DFT results

Task: estimate the PBEsol+SOC result for YRhPdZn (F-43m, #216).
Answer: density of states within about 0.2 eV of the Fermi level 0.527 states/eV per atom and mean Fermi velocity 4.204 10⁵ m/s

Task: estimate the PET-MAD-S 1.6 (machine-learned potential) result for BaZnGa3 (I-4m2).
Answer: bulk modulus 49 GPa

Task: estimate the rev-vdW-DF2 result for Hf2CN (Pmma, #51).
Answer: volume 12.0 Å³ per atom

Q: What does HSE06+BSE give for Ca2Ta2O7 (C2/m)?
A: The binding energy of the lowest direct exciton is 1.648 eV, the energy of the lowest bright exciton is 4.867 eV and the refractive index at 589 nm with excitons is 1.926.

Q: What does DFT-HSE06 give for NaAg3ZrTe4 (P-43m, #215)?
A: The bulk modulus is 26 GPa.

Task: estimate the PBEsol+D3(BJ) result for CdAlGaSe3Te (P1, #1) (under biaxial strain of -1.5% in the (100) plane).
Answer: calculated band gap 1.56 eV

Task: estimate the HSE06+BSE result for Cs2O8IBr (I-4m2, #119).
Answer: binding energy of the lowest direct exciton 3.271 eV and energy of the lowest bright exciton 2.946 eV

Task: estimate the HSE12s result for SrMg2Ag3 (P6/mmm).
Answer: density of states within about 0.4 eV of the Fermi level 0.402 states/eV per atom

Q: What does DFT-HSE06 give for ScGaAl2N4 (R3m) (+1.5% biaxial strain in the (0001) plane)?
A: The calculated band gap is 3.77 eV.

Task: estimate the PET-OMat-S+D3(BJ) (machine-learned potential) result for In3Ga4Sb7 (R3m, #160).
Answer: formation energy -0.04 eV per atom

Q: What does PET-OMat-S (machine-learned potential) give for InAl2P2Sb (I-4m2, #119) (at 2 GPa)?
A: The mean lattice thermal conductivity at 300 K is 23.38 W/(m K), the lattice thermal conductivity across the c axis at 300 K is 26.96 W/(m K) and the mean lattice thermal conductivity at 300 K with a single isotope of each element is 23.61 W/(m K).

Q: What does PET-OMat-S+D3(BJ) (machine-learned potential) give for MgSiS3 (R-3, #148)?
A: The lowest optical phonon at the zone centre (negative if imaginary) is 153.2 cm⁻¹.

Task: estimate the WC result for KScS2 (P-3m1, #164).
Answer: calculated smallest direct gap 2.196 eV

Task: estimate the DFT-PBEsol result for NaRhCl6 (R-3).
Answer: elastic constant C33 39.13 GPa, elastic constant C44 7.39 GPa, Poisson's ratio (Hill average) 0.359, longitudinal speed of sound in a polycrystal 3.159 km/s, transverse speed of sound in a polycrystal 1.482 km/s and elastic Debye temperature 176.0 K

Q: What does DFT (LDA) give for ScY2P (R-3m, #166)?
A: The calculated band gap is 0.00 eV.

Q: What does PET-MAD-S 1.6 (machine-learned potential) give for InGa3PSb3 (P3m1, #156)?
A: The formation energy is -0.20 eV per atom.

Task: estimate the DFT-PBEsol result for CuNiGe4 (R-3m).
Answer: volume 15.9 Å³ per atom

Task: estimate the DFT-HSE06 result for In4SnS3 (I4/mmm, #139).
Answer: formation energy -0.33 eV per atom

Task: estimate the DFT-HSE06 result for CdY2ScC (P4/mmm).
Answer: density of states within about 0.2 eV of the Fermi level 0.467 states/eV per atom, shear modulus (Hill average) 64.83 GPa, Young's modulus (Hill average) 154.4 GPa, elastic constant C11 166.0 GPa, elastic constant C12 29.99 GPa and elastic constant C13 43.16 GPa

Q: What does DFT-r2SCAN give for MgAs2 (P2_1/m, #11)?
A: The volume is 20.3 Å³ per atom.

Q: What does DFT-PBEsol give for NaInSe2 (R3m, #160)?
A: The volume is 24.2 Å³ per atom.
When NaInSe2 (R-3m) is measured, the volume is 23.79 Å³/atom (diffraction).

Q: What does HISS give for Rb2AuCuSe2 (C2/m) (+2% uniaxial strain along [001], other dimensions held)?
A: The calculated smallest direct gap is 2.751 eV.

Q: What does DFT-r2SCAN give for Re2CoZn (P4mm, #99)?
A: The lowest optical phonon at the zone centre (negative if imaginary) is 135.4 cm⁻¹.

Q: What does DFT-PBEsol give for Mg2Cd2BeTe5 (R3m, #160)?
A: The lowest optical phonon at the zone centre (negative if imaginary) is 21.42 cm⁻¹, the lattice thermal conductivity across the c axis at 300 K is 3.791 W/(m K), the mean electronic relative permittivity is 7.171 and the long-wavelength refractive index (mean over directions) is 2.678.